[PET-OMat-S (machine-learned potential)] tetragonal Ru6Nb3TaLa2 (I4mm, no. 107): atomic volume = 18 Å^3/atom
[r²SCAN] CsCl-type InPd, uniaxially strained by +0.75% along [111]: atomic volume = 17 Å^3/atom
[r²SCAN] CdIn2SiAs3P (Cm): atomic volume = 25 Å^3/atom
[optB88-vdW] tetragonal CuAg2Mo2 (I4mm, no. 107), P = 12 GPa: atomic volume = 15 Å^3/atom
[r2SCAN+rVV10] orthorhombic NiPdGe2 (Pmc21, no. 26): atomic volume = 15 Å^3/atom
[r²SCAN] tetragonal MgAs2 (I4122, no. 98), P = 4 GPa: atomic volume = 22 Å^3/atom
[PET-OMat-S (machine-learned potential)] rhombohedral ZrMgO3 (R-3, no. 148): atomic volume = 12 Å^3/atom
[rev-vdW-DF2] tetragonal Zn4TaTi (P4/mmm, no. 123): atomic volume = 15 Å^3/atom
[r²SCAN] GaNbO4 (I-4), +1% uniaxial strain along [110]: atomic volume = 25 Å^3/atom [experiment: unstrained GaNbO4 (C2): volume = 12.59 Å³/atom (diffraction)]
[MS-B86bl] Ba3Ta2O8 (R-3m): atomic volume = 18 Å^3/atom
[r2SCAN+rVV10] Mg2Hg2ZnS5 (R3m), -0.75% biaxial strain in the (11-20) plane: atomic volume = 23 Å^3/atom
[PET-OMat-S+D3(BJ) (machine-learned potential)] cubic BaKAs (F-43m, no. 216): atomic volume = 39 Å^3/atom